First-principles data

orthorhombic ordered Rb2Al0.5In0.5Ga2 (#44) / HSE06 / atomic volume 31.8 Å^3/atom
monoclinic ordered Mg0.25Cd0.75S0.25Se0.75 (#8) / PBEsol / atomic volume 26.7 Å^3/atom
SnZnSe2 (P63mc) / rVV10 / atomic volume 28.8 Å^3/atom
triclinic niobium vanadium oxide (NbV3O10) (#1) / r2SCAN / atomic volume 10.7 Å^3/atom
hexagonal zirconium zinc indium carbide (Zr4ZnInC2) (#187) / PBEsol / atomic volume 17.3 Å^3/atom
Co2PdCu3Sn2 (Fmmm) / PET-OMat-S (machine-learned potential) / atomic volume 14.3 Å^3/atom
rhombohedral Ti2V2C3N (#166) / PBEsol / atomic volume 9.1 Å^3/atom
Ba6In4O10TeSe (I4/mmm) / r2SCAN / atomic volume 19.4 Å^3/atom
monoclinic USbAsO6 (#8) / r2SCAN+D3(BJ)-ATM / atomic volume 14.4 Å^3/atom
rhombohedral CoPt4 intermetallic (#166) / r2SCAN / atomic volume 14.6 Å^3/atom
monoclinic lanthanum niobium oxide (LaNb2O6) (#12) / SevenNet-l3i5 (machine-learned potential) / atomic volume 14.7 Å^3/atom
orthorhombic zirconium titanium cobalt germanide (ZrTiCoGe) (#26) / r2SCAN / atomic volume 16.3 Å^3/atom
monoclinic Nb9Te4Se2 (#12) / r2SCAN+D3(BJ) / atomic volume 21.4 Å^3/atom
orthorhombic Ag6CuPt7 intermetallic (#38) / PBEsol / atomic volume 15.4 Å^3/atom
tetragonal magnesium zinc nitride (Mg2ZnN2) (#139) / HSE06 / atomic volume 11.9 Å^3/atom
tetragonal Ru2CoNiAl4 intermetallic (#139) / SevenNet-l3i5 (machine-learned potential) / atomic volume 12.9 Å^3/atom
IrPb4 (P4/nbm) / r2SCAN / atomic volume 26.8 Å^3/atom
tetragonal Au2Sn intermetallic (#139) / PBEsol / atomic volume 19.4 Å^3/atom
Ti3NiS6 (R-3) / PET-OMat-S (machine-learned potential) / atomic volume 17.0 Å^3/atom [measured: volume = 16.95 Å³/atom (diffraction)]
MnPd3Zn4 (P4/mmm) / BEEF-vdW / atomic volume 14.7 Å^3/atom
monoclinic ZnCd5Se3Te3 (#6) / PBEsol / atomic volume 30.1 Å^3/atom
V2RhPd2 (I4/mmm) / MACE-MPA-0 (machine-learned potential) / atomic volume 14.3 Å^3/atom
orthorhombic TiIn intermetallic (#51) / PBEsol / atomic volume 18.6 Å^3/atom
RaPbTeO6 (P312) / r2SCAN+rVV10 / atomic volume 17.1 Å^3/atom
beta-FeB / PBEsol / atomic volume 7.8 Å^3/atom [measured: volume = 8.23 Å³/atom (300 K, diffraction)]
monoclinic ordered Zn0.6Hg0.4Se0.4Te0.6 (#8) / PET-OMAD-S (machine-learned potential) / atomic volume 28.2 Å^3/atom
triclinic ScSeS (#2) / HSE06 / atomic volume 21.4 Å^3/atom
orthorhombic silver tin chromium selenide (AgSnCrSe3) (#63) / PBEsol / atomic volume 22.6 Å^3/atom
orthorhombic thallium iron bromide (TlFeBr3) (#62) / SevenNet-0 (machine-learned potential) / atomic volume 29.3 Å^3/atom
AgBC4P4 (P-43m) / PBEsol / atomic volume 26.7 Å^3/atom
Zr3Cr2N5 (C2/m) / PBEsol / atomic volume 10.5 Å^3/atom
monoclinic Pd4Cu3InSn intermetallic (#8) / PET-MAD-S 1.6 (machine-learned potential) / atomic volume 15.0 Å^3/atom